First-principles data

compound & space group & system & theory & remark & result & experiment \\
\hline
TlMgInI₂Br₄ & C2 & - & PET-OMAD-S+D3(BJ) (machine-learned potential) & - & formation energy per atom -1.2 eV/atom & - \\
CdCu3O4 & R3m & - & TPSS & - & D(E) averaged from about 0.2 eV below to about 0.2 eV above EF 0.953 states/eV per atom & - \\
CaMg₂P₂ & P3̄m1 & - & DFT-LDA & - & min. optical phonon freq. at Γ (imag. as negative) 168.8 cm^-1 & - \\
ZnHg₅S₂Te₄ & P3m1 & - & MACE-MPA-0 (machine-learned potential) & - & min. optical phonon freq. at Γ (imag. as negative) 16.87 cm^-1 & - \\
RbB3S5 & P1 & - & r²SCAN+SOC & - & volume per atom 22 Å³/atom & - \\
2H-tin disulfide & - & (101̄0) in-plane biaxial strain of +1.6% & r²SCAN+rVV10 & - & computed minimum direct band gap 2.174 eV & unstrained SnS2 (CdI2 type, P-3m1): smallest direct gap = 2.88 eV (single crystal, forbidden direct transitions, optical absorption) \\
HgGa₄As₄Se & R3m & - & r2SCAN meta-GGA & - & CBM effective mass 0.04 mₑ & - \\
Au₂Ge₂BiSb & Pm & - & TM & - & D(E) averaged from about 0.2 eV below to about 0.2 eV above EF 0.453 states/eV per atom & - \\
ScIrSn & F4̄3m & - & HSE06 hybrid DFT & - & computed bandgap energy 0.0 eV & - \\
Cs₃NbO₂S₂ & Imm2 & - & HSE06 hybrid DFT & - & computed bandgap energy 4.0 eV & - \\
silica (SiO₂) & Cc & - & HSE06+BSE & - & binding energy Eb of the lowest-energy direct exciton 1.443 eV; n at 589 nm including e–h interaction 1.522 & refractive index = 1.47 (tridymite, at 589 nm, average over directions); SiO2 (α-quartz, P3121): exciton binding energy = 0.6 eV (single crystal, approximate, absorption edge minus first exciton peak) \\
zircon-type yttrium orthovanadate & - & - & HSE06 hybrid DFT & without LO-TO splitting & ω_max(Γ) 938 cm^-1 & highest zone-centre phonon = 890 cm⁻¹ (spontaneous Raman) \\
3R-silver indium oxide & - & (112̄0) in-plane biaxial strain of +1.6% & M08-SO & - & computed bandgap energy 4.3 eV & unstrained AgInO2 (α, delafossite, R-3m): band gap = 1.9 eV \\
ScZrN & P6̄m2 & +1.5% biaxial strain parallel to (112̄0), zero out-of-plane strain & r2SCAN meta-GGA & - & D(E) averaged from about 0.2 eV below to about 0.2 eV above EF 0.340 states/eV per atom; strain-induced change in total energy 6.515 meV atom⁻¹; average in-plane stress (tensile positive) 4.198 GPa & - \\
Zn2InPN4 & I-4 & - & HSEsol & - & computed bandgap energy 2.9 eV & - \\
BaIn₂O₄ & Fd3̄m & - & r2SCAN meta-GGA & - & volume per atom 16 Å³/atom & BaIn2O4 (P21/c): volume = 14.68 Å³/atom (diffraction) \\